Q: What does PET-OMat-S+D3(BJ) (machine-learned potential) give for Ga3Al3As2PSb3 (space group P31c)?
A: The longitudinal speed of sound in a polycrystal is 4.750 km/s, the transverse speed of sound in a polycrystal is 2.637 km/s and the elastic Debye temperature is 298.2 K.

Task: estimate the PBEsol result for trigonal InB$_{2}$N$_{2}$P (space group P3m1) (remark: doubtful: the cell is unstable against strain in DFT).
Answer: elastic constant C11 89.38 GPa, elastic constant C12 279.9 GPa, elastic constant C13 102.2 GPa, elastic constant C33 446.8 GPa and elastic constant C44 74.26 GPa

Q: What does PBEsol give for orthorhombic lithium chromium titanium oxide (LiCrTiO$_{4}$) (space group Imma) (biaxially strained by +0.8% in the (010) plane)?
A: The lattice constant a is 5.828 Å, the lattice constant b is 5.878 Å, the lattice constant c is 8.287 Å, the density is 3.996 g/cm³, the mean distance to the nearest neighbour is 1.963 Å and the shortest distance from Cr to its first shell of neighbours is 1.977 Å.

Task: estimate the r²SCAN result for cubic elemental tin (Sn) (space group Fd-3m) (at 8 GPa).
Answer: volume 30.9 Å³/atom
In the lab, Sn (Fd-3m) at ambient pressure shows a volume of 34.19 Å³/atom (diffraction).

Task: estimate the LDA result for orthorhombic CdSnTe$_{2}$ (space group Cmmm) (under +1.5% shear between [010] and [001]).
Answer: energy relative to the unstrained cell 0.337 meV/atom and shear stress 0.255 GPa

Task: estimate the PBEsol result for orthorhombic RuAsP (space group Pmn2$_{1}$) ([001] axis strained uniaxially by -1.5%).
Answer: calculated smallest direct gap 0.857 eV

Task: estimate the HSE06@PBE result for monoclinic Ge$_{3}$SiO$_{8}$ (space group P2) (under +4.5% shear between [001] and [010]).
Answer: calculated band gap 3.88 eV

Q: What does revPBE+D3(BJ) give for orthorhombic indium sesquioxide (In$_{2}$O$_{3}$) (space group Pnma)?
A: The calculated band gap is 0.40 eV.
When In2O3 (cubic, Ia-3) is measured, the band gap is 2.8 eV (direct).

Task: estimate the PET-OMat-S (machine-learned potential) result for orthorhombic TaNbRu$_{5}$Co (space group Pmm2).
Answer: lowest optical phonon at the zone centre (negative if imaginary) 104.0 cm⁻¹

Q: What does PBEsol give for tetragonal Co$_{3}$Pt$_{2}$Mn (space group P4/mmm)?
A: The energy of formation is 0.00 eV/atom.

Task: estimate the PBEsol result for tetragonal sodium rhenate(VII) (NaReO$_{4}$) (space group I4$_{1}$/a).
Answer: density 5.424 g/cm³, mean distance to the nearest neighbour 1.875 Å, lattice constant a 5.382 Å, lattice constant c 11.55 Å and mean distance from the Na site to its 8 nearest neighbours 2.562 Å
In experiments on it, the density is 5.39 g/cm³ and a = 5.362, c = 11.718 Å (scheelite).

Q: What does PET-OMat-S (machine-learned potential) give for hexagonal LiHg$_{3}$ (space group P6$_{3}$/mmc)?
A: The volume is 22.6 Å³/atom.

Q: What does r²SCAN give for orthorhombic CaSrTi$_{2}$O$_{6}$ (space group Pmm2) (biaxially strained by -1.5% in the (001) plane)?
A: The mean electron mass is 0.66 m_e.

Task: estimate the HSE06@PBE result for tetragonal lutetium oxide chloride (LuOCl) (space group P4/nmm).
Answer: calculated band gap 6.73 eV

Task: estimate the PBEsol result for orthorhombic zinc metasilicate (ZnSiO$_{3}$) (space group Imm2).
Answer: lattice constant a 2.751 Å, lattice constant b 10.86 Å, lattice constant c 5.868 Å, density 5.358 g/cm³, mean distance to the nearest neighbour 1.832 Å and shortest distance from Zn to its first shell of neighbours 1.980 Å
As measured, ZnSiO3 (amorphous) has a density of 3.86 g/cm³ (glass).

Task: estimate the PBE result for orthorhombic ZnGeCSe (space group I2$_{1}$2$_{1}$2$_{1}$) (remark: doubtful: it includes the strain energy of another functional's geometry).
Answer: energy of formation 0.22 eV/atom